ordered Hf0.75Ti0.25O2 [Cmmm] by RPBE → mean electron mass 1.53 electron masses
ordered InP0.25As0.75 [Pmm2] by r2SCAN meta-GGA → energy of formation -0.4 eV per atom
tetramanganese nitride [Pm-3m] by SevenNet-l3i5 (machine-learned potential) → energy of formation -0.2 eV per atom [measured: formation enthalpy -30.3 kcal/mol (ε, 298.15 K, combustion calorimetry)]
ordered GaP0.25As0.25Sb0.5 [P1], P1 ordering, 58% unlike pairs by DFT (PBE) → energy relative to the Cm order with 46% unlike pairs -13.75 meV/atom
Zr4CN3 [Cmmm], -1% [001] uniaxial strain by DFT (PBE) → calculated band gap 0.0 eV
cobalt monosilicide [P213], fixed RhSi cell by PET-OMat-S (machine-learned potential) → shear modulus (Hill average) 48.76 GPa, Young's modulus (Hill average) 100.6 GPa, elastic constant C11 72.77 GPa, elastic constant C12 17.26 GPa, elastic constant C44 71.09 GPa, Poisson's ratio (Hill average) 0.031 [measured: unstrained CoSi (P213): C11 354.3 GPa (single crystal, 6.5 K, sound velocities), C12 133.2 GPa (single crystal, 6.5 K, sound velocities), C44 118.5 GPa (single crystal, 6.5 K, sound velocities)]
Sn5C [P3m1] by DFT (PBE) → volume 30 Å³ per atom
A-type scandia by MACE-MPA-0 (machine-learned potential) → volume 11 Å³ per atom [measured: Sc2O3 (Ia-3): volume 11.89 Å³/atom (296 K, diffraction)]
ordered SrTi0.5Zr0.5O3 [P4/mmm] by rigid-ion Morse (force field) → volume 13 Å³ per atom
SrEuAl8 [Cmmm], (001) biaxial strain, ε = -1.5% by DFT (PBE) (remark: doubtful) → density of states within about 0.2 eV of the Fermi level 0.337 states/eV per atom, spin polarisation near the Fermi level 24.81 %
Cu2HgSnSe4 [I-4] by PBEsol+D3(BJ) → volume 24 Å³ per atom [measured: Cu2HgSnSe4 (I-42m): volume 24.25 Å³/atom (diffraction)]
TiTaN [Cmmm], +1.8% shear, axes [100] and [001] by PW91 → density of states within about 0.2 eV of the Fermi level 0.553 states/eV per atom, energy relative to the unstrained cell 1.819 meV/atom, shear stress 2.466 GPa